Crystal & Space group & Case & Functional & Result & experiment \\
\hline
orthorhombic Cs3TaSe3Te & No. 36 & - & HSE06 & calculated Eg 2.9 eV & - \\
tetragonal bromine & No. 139 & - & vdW-DF2 & cell volume per atom 33 A^3/atom & Br (Cmce): volume 32.57 Å³/atom (123 K, diffraction) \\
monoclinic PbSi6CGe6 & No. 8 & - & PET-OMAD-S (machine-learned potential) & ΔEf 0.2 eV/atom & - \\
hexagonal barium lithium phosphide BaLiP & No. 194 & - & LDA & calculated Eg 0.8 eV & - \\
Pt3AgZn2 & P4/mmm & - & PBEsol & cell volume per atom 15 A^3/atom & - \\
hexagonal Dy-Cu-Pb compound DyCuPb & No. 186 & - & r²SCAN & total magnetic moment per atom 1.6 μB per atom & - \\
tetragonal barium iridium mercury nitride Ba2IrHgN & No. 123 & - & HSE06 & minimum optical phonon frequency ω_min at the Γ point (imaginary modes negative) 26.29 cm⁻¹ & - \\
Cu2ZnGeTe3Se & Amm2 & Cm order with 42% unlike pairs & SevenNet-l3i5 (machine-learned potential) & polycrystalline transverse sound velocity 1.815 km/s; Debye temperature ΘD from the average sound velocity 203.2 K & - \\